DFT results

Compound	Space group	Case	Functional	Remark	Result	experiment
GaAl4PSb4	R3m	+2% biaxial strain in the (0001) plane	PBEsol	without LO-TO splitting	highest Γ-point phonon frequency 409 cm-1	-
rhombohedral MnS2	No. 166	-	r²SCAN+rVV10	without LO-TO splitting	highest Γ-point phonon frequency 386 cm-1	MnS2 (pyrite, Pa-3): highest zone-centre phonon 480 cm⁻¹ (powder, Raman scattering in diamond anvil cell)
rhombohedral V2GaC	No. 166	-	PBEsol	without LO-TO splitting	highest Γ-point phonon frequency 732 cm-1	-
tetragonal RhIrCu4	No. 123	-	BEEF-vdW	-	atomic volume 13.1 A^3/atom	-